{"formula": "PdNiIn2Sn4", "sg": "P-3m1", "xc": "PBE", "calculated electronic band gap [eV]": 0.00}
{"formula": "monoclinic Pd2TeSe3", "sg": "Pc, #7", "case": "-4.5% (001) biaxial strain", "xc": "rev-vdW-DF2", "calculated electronic band gap [eV]": 0.00}
{"formula": "cubic K2AgLuCl6", "sg": "Fm-3m, #225", "case": "at a pressure of 4 GPa", "xc": "HSE06+D3(BJ)-ATM", "calculated electronic band gap [eV]": 5.01}
{"formula": "tetragonal hafnium titanate (HfTiO4)", "sg": "P-4m2, #115", "case": "at a pressure of 6 GPa", "xc": "LDA", "calculated electronic band gap [eV]": 2.34, "measured": "HfTiO4 (orthorhombic, Pbcn): optical gap 3.42 eV (film, as deposited, indirect allowed transition, XPS Hf:Ti 0.48:0.52, optical absorption)"}
{"formula": "CdZnGe4O10", "sg": "Amm2", "case": "-1.6% biaxial strain in the (001) plane", "xc": "HSE06", "calculated electronic band gap [eV]": 2.81}
{"formula": "hexagonal MnMoCN", "sg": "P-6m2, #187", "case": "sheared by +2.25% between the [0001] and [1-100] axes", "xc": "PBE", "calculated electronic band gap [eV]": 0.00}
{"formula": "Zr2As2S", "sg": "P63/mmc", "xc": "HSE03", "calculated electronic band gap [eV]": 0.00}
{"formula": "Fe2CoNi", "sg": "P4/mmm", "case": "-2.25% biaxial strain in the (001) plane", "xc": "LDA", "calculated electronic band gap [eV]": 0.00}
{"formula": "trigonal Mo2S3Se", "sg": "P3m1, #156", "case": "uniaxial strain ∥ [11-20]: +3.6%, transverse dimensions constant", "xc": "PBE0@PBE", "calculated electronic band gap [eV]": 1.69, "measured": "Mo2S3Se (alloy, P63/mmc): optical gap 1.79 eV (1 layer, photoluminescence)"}
{"formula": "orthorhombic SnSiO4", "sg": "Pnc2, #30", "case": "sheared by +3.38% between the [001] and [010] axes", "xc": "PBE", "calculated electronic band gap [eV]": 2.06}
{"formula": "monoclinic ZrTiSi4", "sg": "C2/m, #12", "case": "biaxially strained by +1.6% in the (100) plane, cell otherwise fixed", "xc": "vdW-DF-cx", "calculated electronic band gap [eV]": 0.00}
{"formula": "WMoSe4", "case": "ultrathin sheet, isotropic in-plane strain of +2.4%", "xc": "HSE06@PBE", "remark": "doubtful: the step to a band edge, which was taken from another method's bands, may not hold here", "calculated electronic band gap [eV]": 1.88}
{"formula": "tetragonal MnFePd3Ni3", "sg": "P-4m2, #115", "case": "-2% (001) biaxial strain", "xc": "PBEsol", "calculated electronic band gap [eV]": 0.00}
{"formula": "monoclinic YScInN3", "sg": "C2/m, #12", "case": "C2/m ordering, 71% unlike pairs", "xc": "WC", "calculated electronic band gap [eV]": 1.06}
{"formula": "orthorhombic VCr3C4", "sg": "Pmmm, #47", "xc": "PBE+rVV10L", "calculated electronic band gap [eV]": 0.00}
{"formula": "orthorhombic Cd3Hg3Zn2Se8", "sg": "Cmm2, #35", "xc": "HSE06", "calculated electronic band gap [eV]": 1.08}
{"formula": "rhombohedral Ga3PO7", "sg": "R3m, #160", "case": "+3% (0001) biaxial strain", "xc": "PBEsol+D3", "calculated electronic band gap [eV]": 2.60}
{"formula": "monoclinic Ge3Si7", "sg": "Cm, #8", "case": "sheared by +3% between the [001] and [010] axes", "xc": "PBE0@PBE", "calculated electronic band gap [eV]": 1.40, "measured": "Si0.7Ge0.3 (alloy, amorphous): optical gap 1.55 eV (film, hydrogenated (a-Si1-xGex:H), glow discharge)"}
{"formula": "ZrO2", "sg": "P42/nmc", "xc": "HSE06", "calculated electronic band gap [eV]": 5.72, "measured": "band gap 5.8 eV (tetragonal)"}
{"formula": "trigonal SnWS2Se2", "sg": "P3m1, #156", "xc": "HSEsol", "calculated electronic band gap [eV]": 0.00}
{"formula": "tetragonal Mg2ScNbO6", "sg": "P4/mmm, #123", "xc": "PBE0", "calculated electronic band gap [eV]": 3.09}
{"formula": "trigonal In3AlN4", "sg": "P3m1, #156", "xc": "r2SCAN", "calculated electronic band gap [eV]": 0.63}
{"formula": "orthorhombic TaNbO5", "sg": "Pmn2_1, #31", "case": "+1.5% (010) biaxial strain", "xc": "r2SCAN", "calculated electronic band gap [eV]": 2.31}
{"formula": "ZrTi3Si4", "sg": "Pmm2", "case": "at 10 GPa", "xc": "PBE", "calculated electronic band gap [eV]": 0.00}